Calculated properties

At the r²SCAN+D3(BJ) level, CSe<sub>2</sub> [P4<sub>2</sub>/mnm] (at 1.5 gigapascals) shows an average volume per atom of 26 Å^3/atom.
At the DFT (PBEsol) level, Ge<sub>3</sub>Si<sub>3</sub>N<sub>8</sub> [R3] (+1.5% strain applied along the [0001] axis) shows a strain energy of 2.742 meV atom⁻¹ and a stress along the uniaxial loading direction (positive for tension) of 6.020 GPa.
According to PBE0, wurtz-stannite Ag<sub>2</sub>CdGeS<sub>4</sub> has an absorption edge at α = 10 μm⁻¹ of 3.805 eV, a 589 nm reflectivity of 17.39 %, a RI at 589 nm of 2.430, an extinction coefficient κ (λ = 589 nm) of 0.000, a RI at 193 nm of 2.493 and an extinction coefficient κ (λ = 193 nm) of 1.245.
According to DFT-LDA, 1T-VTe2 [P-3m1] (-3% biaxial strain in the (0001) plane) has a DOS near E<sub>F</sub> (about ±0.2 eV) of 0.914 states/eV per atom, a mean carrier speed at the Fermi energy of 2.971 10⁵ m/s, a maximum site-projected spin moment of 0.000 Bohr magnetons, a strain energy of 17.69 meV atom⁻¹ and a direction-averaged in-plane stress σ<sub>ip</sub> (positive for tension) of -3.487 GPa.
According to r²SCAN+D3(BJ), Hf<sub>2</sub>Sn<sub>3</sub>S<sub>2</sub>Se<sub>8</sub> [P3m1] has an average volume per atom of 25 Å^3/atom.
At the vdW-DF-cx level, PbCdSTe [R3m] (remark: doubtful: the gap is so narrow that the bands may be crossed or inverted) shows a computed E<sub>gap</sub> of 0.1 eV.
According to r2SCAN meta-GGA, MoWN2 [P-6m2] (at 20 GPa) has a DOS near E<sub>F</sub> (about ±0.4 eV) of 0.504 states/eV per atom.
Measurements on unstrained PdS (P42/m) find a volume of 17.08 Å³/atom (diffraction). According to r2SCAN meta-GGA, vysotskite (PdS) [P4<sub>2</sub>/m] (+2.4% strain applied along the [100] axis) has an average volume per atom of 18 Å^3/atom.
At the Stillinger-Weber (force field) level, CdHgZn<sub>4</sub>Te<sub>6</sub> [P3m1] shows a frequency of the lowest Γ-point optical mode (negative values denote imaginary frequencies) of 23.55 cm^-1.
At the r2SCAN meta-GGA level, Na<sub>5</sub>H<sub>4</sub>F [R-3m] (-1% biaxial strain parallel to (0001)) shows an electron band mass of 0.51 m_e.
According to r2SCAN meta-GGA, Sn2BiAsSe2S3 [Cm] (remark: doubtful: the gap is so narrow that the bands may be inverted) has an electron band mass of 0.18 m_e.
Measurements on unstrained B (R-3m) find a volume of 7.32 Å³/atom (diffraction). According to r2SCAN meta-GGA, α-rhombohedral B (+0.8% strain applied along the [11-20] axis) has an average volume per atom of 7 Å^3/atom.
According to DSH, TiSHBr [R3m] (on the lattice of TiSHCl) has a computed lowest direct bandgap of 2.565 eV and a median energy of optical transitions of 5.546 eV.
At the r2SCAN meta-GGA level, La4Zn2Ga [R-3m] shows a B<sub>0</sub> of 40 GPa.
Experiment gives NiWO4 (P2/c) at ambient pressure an ordered moment of 2.25 μB (single crystal, for Ni, single-crystal neutron diffraction). At the HSE06 hybrid DFT level, NiWO4 [P2/c] (at 6 GPa) shows a maximum site-projected spin moment of 1.714 Bohr magnetons.
At the LC-ωPBE level, HfZr2S5Te [P1] (-2% biaxial strain in the (001) plane) shows a computed lowest direct bandgap of 6.292 eV.